DFT results

- Ca3Cu4Si2 [C2/m]: HISS D(E) averaged from about 0.4 eV below to about 0.4 eV above E<sub>F</sub> 0.306 states/eV per atom
- Heusler Fe<sub>2</sub>SnTi: HSE06 mean atomic volume 13.2 Å3/atom; vs experiment: volume = 14.01 Å³/atom (diffraction)
- In<sub>3</sub>Ti<sub>2</sub> (100) [P4/m, tetragonal], 10.1 Å slab: PET-OMat-S (machine-learned potential) specific surface energy 1.04 J/m2
- CaN<sub>2</sub>Sn [R-3m, rhombohedral]: r2SCAN m<sub>e</sub>* 0.20 m0
- W3Se2S3Te [Cm]: r²SCAN+D3(BJ) density 8.547 g/cc, average nearest-neighbor distance 2.464 angstrom, a-axis lattice constant 13.19 angstrom, unit cell dimension b 3.275 angstrom, c 10.10 angstrom, angle between the a and c axes of the conventional cell 123.8 °
- NbTa<sub>5</sub>Ti<sub>2</sub> [I4/mmm, tetragonal]: HISS D(E) averaged from about 0.4 eV below to about 0.4 eV above E<sub>F</sub> 1.183 states/eV per atom
- Ag<sub>9</sub>Ga<sub>2</sub>Sn [P4/mmm, tetragonal], neutral vacancy on the Ga sublattice (V<sub>Ga</sub>), cell size N<sub>atoms</sub> = 24: LDA (remark: doubtful) D(E) averaged from about 0.4 eV below to about 0.4 eV above E<sub>F</sub> 0.327 states/eV per atom
- La2GaAl7 [P-4m2], Tl substituting for Al (site 3 of 5), 14.3% Tl: PBEsol a-axis lattice constant 4.444 angstrom, c 10.94 angstrom, mean dopant-site bond length (CN = 4) 2.720 angstrom, lattice volume change on a per-atom basis 4.556 %
- AgCuLa<sub>2</sub> [Pmn2<sub>1</sub>, orthorhombic]: r2SCAN mean atomic volume 26.8 Å3/atom
- beta-tungsten trioxide [Pbcn, orthorhombic], Ti atom occupying a W lattice site (Ti<sub>W</sub>), sublattice concentration 1/8: HSE06 (remark: doubtful: the moment doesn't fit the electron count, so bands are partly filled on this k-mesh) computed largest eigenvalue gap in the neighborhood of the Fermi level 1.362 eV, computed ε(lowest unoccupied) − ε(highest occupied) 0.000 eV, net spin magnetisation per cell 1 μ_B, maximum site-projected spin moment 0.409 μ_B; vs experiment: WO3 (P21/c): band gap = 2.8 eV (n-type)
- V5Ru6Si [Cmmm], neutral V vacancy (next to 8 Ru), 36-atom cell, from the pure elements: r2SCAN ΔE<sub>f</sub> 1.46 eV
- AuSn<sub>3</sub>Ta<sub>12</sub> [Fm-3, cubic]: SG4 mean atomic volume 18.1 Å3/atom
- PtSbSe [Pmn2<sub>1</sub>, orthorhombic]: SCAN+rVV10 (remark: doubtful: it includes the strain energy of another functional's geometry) formation energy -0.48 eV per atom
- CaAs2 [Pnma], (010) surface, 5.7 Å film: LDA (remark: doubtful: it includes the strain energy of another functional's geometry) specific surface energy 0.99 J/m2
- MoS<sub>3</sub>SeW [Cm, monoclinic], sheet, 1 layer thick: rVV10 (remark: doubtful) CBM depth below vacuum 4.45 eV
- Si2Se, neutral Se-on-Si antisite (next to 2 Se and 2 Si) in a sheet, 24-atom cell: HSE12s (remark: doubtful) CBM depth below vacuum 4.72 eV
- RuFeTe4 [P2/m, #10], neutral missing tellurium atom (v_Te) (4-fold site), relative to the pure elements, supercell of 24 atoms: optPBE-vdW ΔE<sub>f</sub> 3.01 eV
- Fe2Co3, (0001) film, about 8 Å thick ({111} on the underlying cubic axes), with Mn for the outermost Co: HSE06 (remark: doubtful: the result may owe much to the strain of another method's geometry) work function Φ 3.49 eV
- Mg2In3 [R-3m], (0001) surface, 12.2 Å film: PBEsol D(E) averaged from about 0.2 eV below to about 0.2 eV above E<sub>F</sub> 0.538 states/eV per atom
- stannite copper zinc germanium sulfide, Sn atom occupying a Cu lattice site (Sn<sub>Cu</sub>), sublattice concentration 1/10: LDA computed largest eigenvalue gap in the neighborhood of the Fermi level 0.364 eV, computed ε(lowest unoccupied) − ε(highest occupied) 0.000 eV; vs experiment: undoped Cu2ZnGeS4 (stannite, I-42m): band gap = 2.25 eV (300 K, direct)
- C<sub>2</sub>Nb<sub>2</sub>TaV (11-20) [P3m1, trigonal], 4.6 Å slab: HISS+SOC work function Φ 3.31 eV
- D019 Ir<sub>3</sub>W: LDA (remark: doubtful: it includes the strain energy of another functional's geometry) formation energy -0.37 eV per atom
- Ti2NbB4 [Immm], Zr substituting for Nb, 1 in 5: optB88-vdW (remark: doubtful: it includes the strain energy of another functional's geometry) ΔE<sub>sub</sub> -0.12 eV
- Cu<sub>2</sub>O<sub>5</sub>Sr<sub>3</sub> [Immm, orthorhombic], N atom occupying an O lattice site (N<sub>O</sub>) (site 2 of 3), sublattice concentration 1/25: r2SCAN a-axis lattice constant 3.500 angstrom, unit cell dimension b 3.928 angstrom, c 20.34 angstrom, average distance from the dopant site to its nearest neighbor 1.872 angstrom, lattice volume change on a per-atom basis 0.288 %
- CdTe<sub>2</sub>Zn [P1, triclinic]: r2SCAN a-axis lattice constant 4.452 angstrom, unit cell dimension b 8.633 angstrom, c 13.90 angstrom
- In3Al3N2As4 [P3m1]: r²SCAN+SOC D(E) averaged from about 0.4 eV below to about 0.4 eV above E<sub>F</sub> 0.053 states/eV per atom
- MnRh<sub>6</sub>Ta [P4/mmm, tetragonal]: LDA D(E) averaged from about 0.4 eV below to about 0.4 eV above E<sub>F</sub> 0.991 states/eV per atom, spin polarization near the Fermi level 25.72 %, maximum site-projected spin moment 2.988 μ_B
- CoCu3 [C2/m], (010) surface, 3.7 Å film: HISS magnetization M 0.51 μB/atom
- CuLaRhZn [R3m, rhombohedral]: PBEsol mean atomic volume 18.9 Å3/atom
- tetragonal strontium titanate [I4/mcm, tetragonal], Re atom occupying a Ti lattice site (Re<sub>Ti</sub>), sublattice concentration 1/8: r2SCAN net spin magnetisation per cell 3 μ_B
- Ge<sub>3</sub>I<sub>5</sub>La<sub>6</sub> [P-1, triclinic], neutral vacancy on the La sublattice (V<sub>La</sub>) (next to 4 Ge and 2 I), 28-atom simulation cell, with respect to the elemental phases: r2SCAN ΔE<sub>f</sub> 4.68 eV
- Ti3Nb2Al2 [R-3m], (0001) surface, 13.3 Å film: HSE06 (remark: doubtful: it includes the strain energy of another functional's geometry) specific surface energy 2.53 J/m2